compound, space group, case, method, remark, result, measured
Ga4NPAs2, I-4, "O substituting for N, 1 in 4", DFT-PBE, doubtful, net spin moment of the cell 0.001 μB; largest spin moment on one atom 0.000 μB, -
monoclinic InSe, C2/m, "sheet, 2 layers", PBE+D3(BJ), -, electron affinity 4.0 eV, "InSe (layered, R3m): electron affinity 4.45 eV (few layers)"
brookite TiO2(010), -, 13.9 Å slab, DFT-PBE, -, theoretical band gap 2.3 eV, "bulk TiO2 (brookite, Pbca): band gap 3.2 eV"
zinc blende ZnS, F-43m, "neutral Zn vacancy, 32-atom cell, Zn-rich", DFT (LDA), -, formation energy 4.1 eV, -
α-GeSe, -, "ultrathin sheet, 2-layer", PBE0@PBE, -, ionization energy 5.1 eV, "GeSe (orthorhombic (GeS-type, Pnma)): ionisation energy 5.47 eV (photoemission)"
GeTiO4(100), "P-42_1m, No. 113", 9.1 Å slab, rSCAN, -, electron affinity 5.9 eV, -
Al2Nb3TiC2, "P3m1, No. 156", "neutral C monovacancy (next to 3 Nb and 3 Ti), supercell size: 32 atoms, reference: pure elements", DFT-r2SCAN, doubtful: it includes the strain energy of another functional's geometry, formation energy 3.2 eV, -
Al6WTi, "C2/m, No. 12", "In-on-Al substitution (next to 8 Al, 2 Ti and 2 W), 1 of 18 replaced", DFT-r2SCAN, -, lattice constant a 9.260 Å; lattice constant b 3.806 Å; lattice constant c 7.683 Å; mean distance from the doped site to its 12 nearest neighbours 2.844 Å; change in volume per atom 2.069 %, -
MgZn5O6, Cm, "In substituting for Zn (site 1 of 5), 1 in 15", DFT-PBEsol, -, substitution energy 0.8 eV, -
ordered Cd0.4Zn0.6S(11-20), "R3m, No. 160", 3.9 Å slab, PET-MAD-S 1.6+D3(BJ) (machine-learned potential), -, surface energy 0.5 J/m2, -
bcc Mo(110), -, 6.6 Å slab, optB88-vdW, -, work function 4.9 eV, work function 4.95 eV ((110) face)
Pd4N, Pm-3m, -, DFT-PBE, -, volume 14 Å³/atom, -
CrCl3, "C2/m, No. 12", "ultrathin sheet, layer number N = 1", vdW-DF, -, cleavage energy 0.3 J/m2, -
TaGeSi(0001), "P3_212, No. 153", 11.1 Å slab, DFT-PBEsol, -, surface energy 2.3 J/m2, -
NbMnAs2(10-10), "P-3m1, No. 164", 6.2 Å slab, DFT-PBE, -, mean distance to the nearest neighbour 2.505 Å; distance between the film's outermost nuclei 5.365 Å; shortest distance between two atoms 2.472 Å, -
ordered Sn0.5Ge0.25Si0.25(001), "C2/m, No. 12", "slab thickness 7.5 Å, H-passivated", DFT-PBE, -, ionization energy 4.9 eV, -
ZrHf6N7, "C2/m, No. 12", "Cl-on-N substitution (site 1 of 4), 7.14% Cl doping", DFT-PBE, -, density of states within about 0.4 eV of the Fermi level 0.309 states/eV per atom, -
α-SnO, P4/nmm, "sheet, 2 layers", vdW-DF, -, ionization energy 4.6 eV, "SnO (P4/nmm): ionisation energy 4.65 eV (film, p-type, measured in air, photoelectron spectroscopy in air)"
Sn6MgZnO8, -, sheet, HSE06@PBE, -, theoretical band gap 3.5 eV, -
2H β-GaSe, -, "Cl-on-Se substitution, +2.4% (0001) epitaxial strain, dopant fraction 1/16", SevenNet-l3i5+D3(BJ) (machine-learned potential), -, substitution energy -0.2 eV, -
ordered K0.8Na0.2Cl(010), "Immm, No. 71", 6.2 Å slab, DFT-PBEsol, -, mean distance to the nearest neighbour 2.985 Å; distance between the film's outermost nuclei 3.698 Å; shortest distance between two atoms 2.781 Å, -
Zn2PI(11-20), "P3m1, No. 156", 4.0 Å slab, PET-OMat-S (machine-learned potential), -, surface energy 0.2 J/m2, -
NiPtGe2(010), "P2_1/m, No. 11", 3.6 Å slab, MACE-MPA-0 (machine-learned potential), -, surface energy 0.9 J/m2, -
CdSnP2, R3m, "(11-20) surface, 8.5 Å film", DFT-PBE, -, electron affinity 4.6 eV, "CdSnP2 (chalcopyrite, I-42d): electron affinity 4.41 eV"